First-principles data

La2CoRhSi6 (space group Amm2) by HSE06 hybrid DFT -> polycrystalline transverse sound velocity 3.638 km/s, θ_D from elastic constants 466.2 K
BiInSe4 (space group #13) by HSE06 hybrid DFT -> softest optical mode frequency at q = 0 (negative if unstable) -29.22 cm-1
HgGa4P4Se (space group R3m) by GGA-PBEsol (remark: without LO-TO splitting) -> highest-frequency Γ mode without LO–TO splitting 369 cm-1
ZrMoS3Te (space group P3m1) by DFT-LDA -> density of states N(E) averaged over approximately E_F ± 0.2 eV 0.501 states/eV per atom
Zn4MgS3Te2 (space group #8) by HISS+SOC -> calculated bandgap energy 2.57 eV
Au2Cu2SnSb (space group I4mm), -2% biaxial strain in the (001) plane by r2SCAN meta-GGA -> V/N 18.2 Å³/atom
AlMn2B2 MAB phase, +2% (001) biaxial strain by GGA-PBEsol -> V/N 9.1 Å³/atom [measured: unstrained AlMn2B2 (Cmmm): volume = 9.35 Å³/atom (diffraction)]
In6P2As3Sb (space group #115) by r2SCAN+D3(BJ)-ATM+SOC -> ΔH_f -0.32 eV per atom
LiZrRhPb (space group F-43m) by r2SCAN meta-GGA -> V/N 17.4 Å³/atom
Nb2W2Ge3Si5 (space group #99) by r2SCAN+rVV10 -> calculated bandgap energy 0.00 eV
AlGa4As5 (space group #82) by r2SCAN meta-GGA -> a-axis lattice constant 8.964 Å, c-axis length 5.669 Å, ρ_calc 4.960 g cm⁻³, average nearest-neighbor distance ⟨d_NN⟩ 2.455 Å
wolframite TaInO4, applied [100]–[010] shear of +6.75% by HSE06+BSE -> E_b (lowest direct exciton) 0.503 eV, refractive index at λ = 589 nm from the Bethe–Salpeter equation 2.227
ZnBa2Te2F2 (space group #115) by AM05 -> electron effective mass 0.26 m_e
Cd2MgSSe2 (space group #36) by HSE06 hybrid DFT -> ΔH_f -1.01 eV per atom
Te4O4Se3S (space group #8) by HSE06+D3(BJ) -> hole effective mass (harmonic mean over directions) 0.490 m_e, highest phonon frequency at q = 0 for the cell used in the calculation 646.1 cm-1, energy of mixing ΔE_mix (reference states: TeOSe and TeOS, both in space group P21/m) 1.243 meV atom⁻¹
SnGeSi6 (space group #6) by r2SCAN meta-GGA -> mean bond length at the Ge site for 4-fold coordination 2.469 Å, mean bond length at the Sn site for 4-fold coordination 2.554 Å
AlPtHfLi (space group #216) by PET-OMAD-S (machine-learned potential) -> softest optical mode frequency at q = 0 (negative if unstable) 146.6 cm-1, mean phonon thermal conductivity κ_ph at a temperature of 300 K 11.32 W/mK, mean κ_lat of the monoisotopic crystal at room temperature 11.47 W/mK
FeInCu2Se4 (space group #121) by GGA-PBEsol -> density of states N(E) averaged over approximately E_F ± 0.2 eV 0.549 states/eV per atom, spin polarization ratio near the Fermi energy -21.47 %, largest atomic spin magnetic moment 3.107 μB
α-VSr2O4 (space group #139), +3% (001) biaxial strain by GGA-PBEsol -> density of states N(E) averaged over approximately E_F ± 0.2 eV 0.438 states/eV per atom, spin polarization ratio near the Fermi energy 84.88 %, largest atomic spin magnetic moment 0.639 μB, ΔE vs. the undeformed cell 18.50 meV atom⁻¹, direction-averaged in-plane stress σ_ip (positive for tension) 6.675 GPa
Al2Ga5P3Sb4 (space group #160), at 4.5 GPa by r2SCAN meta-GGA -> a-axis lattice constant 4.056 Å, c-axis length 69.72 Å, ρ_calc 4.929 g cm⁻³, average nearest-neighbor distance ⟨d_NN⟩ 2.434 Å, shortest Al–X distance (X in the first shell) 2.328 Å, longest Al–neighbour distance in the first coordination sphere 2.550 Å
TaW3Se4Te4 (space group #25) by r2SCAN+rVV10 -> softest optical mode frequency at q = 0 (negative if unstable) 20.27 cm-1
AlNiCoNb (space group #216), uniaxial [111] strain of +2%, laterally clamped by GGA-PBEsol -> net magnetization 0.17 μB per atom
zinc blende InSb by PET-OMat-S (machine-learned potential) -> mean phonon thermal conductivity κ_ph at a temperature of 300 K 10.77 W/mK, mean κ_lat of the monoisotopic crystal at room temperature 10.82 W/mK [measured: thermal conductivity = 16 W/(m K) (sphalerite, 300 K)]
Al2SrTe4 (space group #97), -1.5% (001) biaxial strain by r2SCAN-L -> ΔE vs. the undeformed cell 2.755 meV atom⁻¹, direction-averaged in-plane stress σ_ip (positive for tension) -0.799 GPa
ErBa2PO6 (space group #225) by r2SCAN meta-GGA -> V/N 12.8 Å³/atom
V5RuGe2 (space group P-4m2) by GGA-PBEsol -> V/N 12.9 Å³/atom
zinc-blende CdTe (space group F-43m) by PET-MAD-S 1.6 (machine-learned potential) -> mean phonon thermal conductivity κ_ph at a temperature of 300 K 5.810 W/mK, mean κ_lat of the monoisotopic crystal at room temperature 5.933 W/mK [measured: thermal conductivity = 6.3 W/(m K)]
IrKCs2Br6 (space group #225) by HSE06 hybrid DFT -> a-axis lattice constant 11.29 Å, ρ_calc 4.501 g cm⁻³, average nearest-neighbor distance ⟨d_NN⟩ 2.862 Å, mean bond length at the Cs site for 12-fold coordination 4.007 Å
Al5CuTi (space group #123) by HSE06 hybrid DFT -> C33 172.5 GPa, C44 51.50 GPa, isotropic Poisson ratio (VRH) 0.301, longitudinal sound velocity v_l (polycrystalline) 6.645 km/s, polycrystalline transverse sound velocity 3.546 km/s, θ_D from elastic constants 470.0 K
PtSn2SSe5 (space group #156), at 4 GPa by optB86b-vdW -> calculated bandgap energy 0.00 eV
VBa2S2Se2 (space group #139), at the lattice parameters of Ba2TaS2Se2 by GGA-PBEsol -> density of states N(E) averaged over approximately E_F ± 0.2 eV 0.540 states/eV per atom, spin polarization ratio near the Fermi energy 89.36 %, largest atomic spin magnetic moment 0.957 μB
SnInCu6 (space group #225) by GAM -> V/N 15.0 Å³/atom